Simulation summary

Bi1 Ge2 Sc3 Te8 [Pm, monoclinic] was studied in DFT (r2SCAN), where its formation energy from the elements equals -0.6 eV/atom.
Be1 Li1 N1 [P2_1/c, monoclinic] was studied in PBE+D3(BJ) (remark: doubtful: it includes the strain energy of another functional's geometry), where its formation energy from the elements equals -0.9 eV/atom.
Within DFT (r2SCAN), ZnTe [F-43m] (remark: doubtful: it includes the strain energy of another functional's geometry) is found to have a formation energy from the elements of -0.6 eV/atom. In experiments on ZnTe (F-43m), the formation enthalpy is -0.609 eV/atom (298 K).
Fe1 La2 O6 Sc1 [P4/mmm, tetragonal] was studied in DFT-PBEsol, where its formation energy from the elements equals -2.9 eV/atom.
O4 Si1 Zr1 [Cm, monoclinic] was studied in DFT-PBEsol, where its formation energy from the elements equals -3.1 eV/atom. Measurements on O4 Si1 Zr1 (zircon, I41/amd) find a formation enthalpy of -2033.4 kJ/mol.
C1 Nb1 Si1 Sn1 [P3m1, trigonal] was studied in PET-MAD-S 1.6 (machine-learned potential), where its formation energy from the elements equals 0.7 eV/atom.
Cl3 In1 Mn1 [R3m, rhombohedral] was studied in DFT-PBEsol (remark: not the ground state), where its formation energy from the elements equals -0.9 eV/atom.
Within DFT-PBEsol, Nb2 O8 Pb3 [C2, monoclinic] is found to have a formation energy from the elements of -2.0 eV/atom.
Within DFT (LDA), ordered Ga0.5Al0.5N [P3m1, trigonal] (remark: doubtful: it includes the strain energy of another functional's geometry) is found to have a formation energy from the elements of -1.2 eV/atom.
Within RPBE, C3 Si3 Sn2 [P3m1, trigonal] is found to have a formation energy from the elements of 0.6 eV/atom.
Within DFT-PBEsol, ordered Ge0.25Si0.75O2 [P321, trigonal] is found to have a formation energy from the elements of -2.6 eV/atom.
auricupride (AuCu3) was studied in PW91, where its formation energy from the elements equals 0.0 eV/atom. Experimentally, it has a formation enthalpy of -29 kJ/mol (320 K).
ordered Ga0.2Al0.8Sb [Imm2, orthorhombic] was studied in DFT-PBEsol, where its formation energy from the elements equals -0.1 eV/atom.
Cl5 I1 Li6 [Cmmm, orthorhombic] was studied in DFT-PBE (remark: doubtful: it includes the strain energy of another functional's geometry), where its formation energy from the elements equals -1.7 eV/atom.
Co3 Ge1 Ni1 Si3 [Pm, monoclinic] was studied in DFT-PBE (remark: doubtful: it includes the strain energy of another functional's geometry), where its formation energy from the elements equals -0.4 eV/atom.
As2 Ga3 Sb1 [I-4m2, tetragonal] was studied in MACE-MPA-0 (machine-learned potential), where its formation energy from the elements equals -0.3 eV/atom.
ScGaN2 [Fd-3m] was studied in DFT-PBEsol, where its formation energy from the elements equals -1.1 eV/atom.
Ag2 Ni1 Sn1 [Fm-3m, cubic] was studied in DFT-PBE, where its formation energy from the elements equals 0.2 eV/atom.
Cd1 O3 Sn1 [C2/m, monoclinic] was studied in DFT-PBEsol, where its formation energy from the elements equals -1.4 eV/atom.
Nb1 O4 W1 [P-3m1, trigonal] was studied in SCAN (remark: doubtful: it includes the strain energy of another functional's geometry), where its formation energy from the elements equals -2.1 eV/atom.
Ag1 O6 Sc1 V2 [I-42m, tetragonal] was studied in DFT-PBEsol, where its formation energy from the elements equals -2.2 eV/atom.
In6GaPAs6 [Imm2] was studied in DFT-PBE, where its formation energy from the elements equals -0.2 eV/atom.
Within MACE-MPA-0 (machine-learned potential), Hf1 O4 Sn1 [P-4m2, tetragonal] is found to have a formation energy from the elements of -2.7 eV/atom.
Hf1 O6 Pb2 Sn1 [P4/mmm, tetragonal] was studied in DFT-PBEsol, where its formation energy from the elements equals -2.1 eV/atom.
TaMoS4 [P-6m2] was studied in rev-vdW-DF2, where its formation energy from the elements equals -1.2 eV/atom.
Within PET-MAD-S 1.6 (machine-learned potential), ordered Ta0.5Nb0.5Al2 [P2, monoclinic] is found to have a formation energy from the elements of -0.2 eV/atom.
Within PBE+D3(BJ), Pt1 S4 Zr1 [C2/m, monoclinic] is found to have a formation energy from the elements of -1.0 eV/atom.
Within AM05, Bi1 O6 Ru1 Sc2 [R3, rhombohedral] is found to have a formation energy from the elements of -2.2 eV/atom.
Co1 Cu1 Fe1 Pb1 [F-43m, cubic] was studied in MACE-MPA-0 (machine-learned potential), where its formation energy from the elements equals 0.4 eV/atom.
Within PBE+D3(BJ), Hg3SeTe2 [P3m1] is found to have a formation energy from the elements of -0.1 eV/atom.
Li7 O6 V1 [R3, rhombohedral] was studied in DFT (r2SCAN) (remark: doubtful: it includes the strain energy of another functional's geometry), where its formation energy from the elements equals -2.1 eV/atom.
Within MACE-MPA-0 (machine-learned potential), Ge2 Sb2 Se6 Sn1 [R3m, rhombohedral] (remark: doubtful: it includes the strain energy of another functional's geometry) is found to have a formation energy from the elements of -0.2 eV/atom.